crystal  symmetry  case  method  calculated band gap [eV]  lab value
monoclinic Zn2CdO3  Cm  -  r2SCAN+rVV10  0.48  -
cubic Si3P4  I-43d  -  WC  0.00  -
tetragonal perovskite TiPbO3  -  -0.8% (001) biaxial strain  GW (G0W0@PBE)  3.30  -
monoclinic Sn4Cu2AuCo  P2/m  -  DFT-LDA  0.00  -
monoclinic ordered SiS0.5Se1.5  C2  -  DFT (PBEsol)  2.28  -
1T-HfS2  P-3m1  +2% uniaxial deformation along [1-100]  PBE+D3(BJ)  0.85  unstrained HfS2 (CdI2-type layered hexagonal, P-3m1): band gap 2.01 eV (single crystal, 300 K, optical absorption)
trigonal Zn2MgO3  P3m1  P3m1 chemical order, 17% hetero-pairs  HSE06 hybrid DFT  2.83  Zn2MgO3 (alloy, P63mc): band gap 3.99 eV (film, optical transmission)
monoclinic PbSi9  C2  -  PBE+D3  0.00  -
zinc blende AlP  -  +0.5% (110) biaxial strain  GW (G0W0@PBE)  2.30  unstrained AlP (F-43m): band gap 2.5 eV (0 K)
As2Te3  -  sheet  GLLB-SC  1.61  -
defect chalcopyrite CdAl2Te4  I-4  -1.5% biaxial strain in the (001) plane  HSE06 hybrid DFT  2.28  -
trigonal HfSSe  P3m1  -4.5% uniaxial deformation along [0001]  GW (G0W0@PBE)  1.14  -